| Crystal | Symmetry | System | lab value | Method | Remark | Result |
|---|---|---|---|---|---|---|
| Hg2SeTe | R3m, no. 160 | - | - | Stillinger-Weber (force field) | - | Hill shear modulus 16.06 GPa; Young's modulus (Voigt–Reuss–Hill average) 43.19 GPa; elastic modulus C11 69.67 GPa; elastic modulus C12 35.92 GPa; elastic modulus C13 33.33 GPa; elastic modulus C33 72.71 GPa |
| zinc-blende ZnS | F-43m, no. 216 | (001) in-plane biaxial strain of -0.5% | - | PBEsol | - | lowest zone-center optical phonon frequency (negative if imaginary) 283.2 cm⁻¹ |
| 8H-silicon carbide | - | uniaxial [1-100] strain of +0.5% | unstrained SiC (8H, P63mc): band gap 2.86 eV (indirect, exciton gap) | HSE06@PBE | - | theoretical Eg 2.66 eV |
| cubic CoPb2TeO6 | - | - | volume 12.82 Å³/atom (diffraction) | r2SCAN | not the ground state | mean atomic volume 12.6 Å³/atom |
| LaOBiTe2 | P4/nmm | - | - | SevenNet-l3i5+D3(BJ) (machine-learned potential) | - | elastic modulus C44 9.08 GPa; Hill-averaged Poisson ratio 0.348 |
| wurtzite lithium fluoride | - | - | - | TPSS | doubtful: it includes the strain energy of another functional's geometry | total energy with respect to the NaCl-type structure 14.32 meV atom⁻¹ |
| Ta5MoC6 | C2/m, no. 12 | +5.4% shear deformation between [010] and [001] | - | PBEsol | - | theoretical Eg 0.00 eV |
| rubidium bromide | Pm-3m, no. 221 | (001) in-plane biaxial strain of +1% | unstrained RbBr (Fm-3m): band gap 7.2 eV | GW (G₀W₀@PBE) | - | theoretical Eg 6.77 eV |
| HfGeSiO6 | P2, no. 3 | - | - | PBE | - | mean atomic volume 18.7 Å³/atom |
| tetragonal LaOCl | P4/nmm | +1.5% biaxial strain in the (001) plane | unstrained LaOCl (P4/nmm): volume 19.46 Å³/atom (diffraction) | PBEsol | - | mean atomic volume 19.2 Å³/atom |
| rubidium chloride | Pm-3m, no. 221 | (110) in-plane biaxial strain of -1% | unstrained RbCl (Fm-3m): electronic permittivity 2.18 (298 K) | PBEsol | - | lowest zone-center optical phonon frequency (negative if imaginary) 99.93 cm⁻¹; ⟨ε∞⟩ 2.770 |
| cubic barium stannate | Pm-3m, no. 221 | - | shear modulus 99.9 GPa (cubic, ceramic, 298 K, about 95% dense), Young's modulus 244 GPa (cubic, ceramic, 298 K, about 95% dense) | rigid-ion Morse (force field) | - | Hill shear modulus 92.22 GPa; Young's modulus (Voigt–Reuss–Hill average) 230.7 GPa; elastic modulus C11 267.2 GPa; elastic modulus C12 97.51 GPa; elastic modulus C44 97.49 GPa |
| ZrAlB4 | Pmmm | - | - | PBE | - | ΘD (elastic) 831.8 K |
| zinc-blende boron phosphide | F-43m, no. 216 | uniaxial [110] strain of -1% | BP (F-43m): smallest direct gap 4.25 eV (film, photo- and electroreflectance) | PBEsol | - | theoretical minimum vertical band gap 3.203 eV |
| aluminum sulfide | R-3c, no. 167 | (0001) in-plane biaxial strain of +1% | unstrained Al2S3 (wurtzite): band gap 4.1 eV (298 K) | HSE06@PBE | - | theoretical Eg 3.40 eV |
| In2GaYN4 | Pm, no. 6 | uniaxial [001] strain of -2% | - | LDA | - | hole eff. mass (directional harmonic avg.) 2.149 m0 |